{"formula": "TiCoSi", "sg": "P-62m", "case": "+1.5% [0001] uniaxial strain", "xc": "DFT (PBEsol)", "lattice parameter a [Å]": 5.938, "cell length c [Å]": 3.740, "mass per unit volume [g/cm^3]": 5.885, "avg. NN distance r_NN [Å]": 2.394, "shortest Si nearest-neighbour distance [Å]": 2.300, "longest center-to-vertex distance in the Si coordination polyhedron [Å]": 2.600}
{"formula": "Cs2AuInBr6", "sg": "Fm-3m", "case": "at 1.5 gigapascals", "xc": "DFT (PBEsol)", "lattice parameter a [Å]": 10.78, "mass per unit volume [g/cm^3]": 5.607, "avg. NN distance r_NN [Å]": 2.913, "mean Au-site bond distance (CN = 6) [Å]": 2.703}
{"formula": "ordered Sc0.5Ga0.25Al0.25N", "sg": "Cm", "case": "biaxially strained by -4.5% in the (001) plane", "xc": "DFT (PBE)", "lattice parameter a [Å]": 9.769, "b-axis lattice constant [Å]": 2.945, "cell length c [Å]": 5.705, "mass per unit volume [g/cm^3]": 4.928, "avg. NN distance r_NN [Å]": 2.038, "shortest N nearest-neighbour distance [Å]": 1.963}
{"formula": "ordered Ga0.5Al1.5O3", "sg": "Cm", "case": "-1% [100] uniaxial strain", "xc": "DFT (PBE)", "lattice parameter a [Å]": 11.97, "b-axis lattice constant [Å]": 2.992, "cell length c [Å]": 5.740, "mass per unit volume [g/cm^3]": 4.101, "avg. NN distance r_NN [Å]": 1.812, "shortest O nearest-neighbour distance [Å]": 1.773}
{"formula": "ZnP2O6", "sg": "Cc", "case": "+2% uniaxial strain along [100]", "xc": "DFT (PBEsol)", "lattice parameter a [Å]": 7.833, "b-axis lattice constant [Å]": 7.631, "cell length c [Å]": 16.37, "mass per unit volume [g/cm^3]": 3.034, "avg. NN distance r_NN [Å]": 1.564, "shortest O nearest-neighbour distance [Å]": 1.490, "observed": "ZnP2O6 (Cc): a = 7.635, b = 7.608, c = 16.335 Å (single crystal, 293 K, single-crystal X-ray diffraction, on the paper's own axes); unstrained ZnP2O6 (amorphous): density 2.88 g/cm³ (melt-quenched glass)"}
{"formula": "PbIrPAs", "sg": "P3m1", "case": "+2% biaxial strain in the (0001) plane", "xc": "DFT (r2SCAN)", "lattice parameter a [Å]": 3.805, "cell length c [Å]": 8.206, "mass per unit volume [g/cm^3]": 8.155, "avg. NN distance r_NN [Å]": 2.433, "shortest P nearest-neighbour distance [Å]": 2.274, "longest center-to-vertex distance in the P coordination polyhedron [Å]": 2.274}
{"formula": "ordered FeSe0.5Te0.5", "sg": "P-6m2", "xc": "DFT (PBE)", "lattice parameter a [Å]": 4.027, "mass per unit volume [g/cm^3]": 7.380, "avg. NN distance r_NN [Å]": 2.518}
{"formula": "GaB2P3", "sg": "Cmc21", "xc": "DFT (PBE)", "lattice parameter a [Å]": 3.384, "b-axis lattice constant [Å]": 18.07, "cell length c [Å]": 5.656, "mass per unit volume [g/cm^3]": 3.539, "avg. NN distance r_NN [Å]": 2.034, "shortest B nearest-neighbour distance [Å]": 1.976}
{"formula": "VRe2As6", "sg": "P2/m", "xc": "DFT (PBE)", "lattice parameter a [Å]": 5.633, "b-axis lattice constant [Å]": 2.984, "cell length c [Å]": 19.27, "β (conventional cell) [degrees]": 90.30}
{"formula": "Nb4AsP3", "sg": "Pmm2", "case": "+1.5% uniaxial strain along [010]", "xc": "DFT (PBEsol)", "lattice parameter a [Å]": 3.320, "b-axis lattice constant [Å]": 3.408, "cell length c [Å]": 11.32, "mass per unit volume [g/cm^3]": 6.993, "avg. NN distance r_NN [Å]": 2.530, "shortest P nearest-neighbour distance [Å]": 2.509}
{"formula": "PbSnSSe", "sg": "Amm2", "case": "-3% uniaxial strain along [100]", "xc": "r2SCAN+rVV10", "lattice parameter a [Å]": 4.123, "b-axis lattice constant [Å]": 4.265, "cell length c [Å]": 11.83, "mass per unit volume [g/cm^3]": 6.976, "avg. NN distance r_NN [Å]": 2.702, "shortest Se nearest-neighbour distance [Å]": 2.650}
{"formula": "Zr5Ge3", "sg": "P6_3/mcm", "xc": "DFT (PBEsol)", "lattice parameter a [Å]": 8.016, "cell length c [Å]": 5.552, "mass per unit volume [g/cm^3]": 7.245, "avg. NN distance r_NN [Å]": 2.748, "shortest Ge nearest-neighbour distance [Å]": 2.738, "longest center-to-vertex distance in the Ge coordination polyhedron [Å]": 3.302, "observed": "a = 7.993, c = 5.597 Å (Mn5Si3 type), density 7.29 g/cm³ (Mn5Si3 type, x-ray density)"}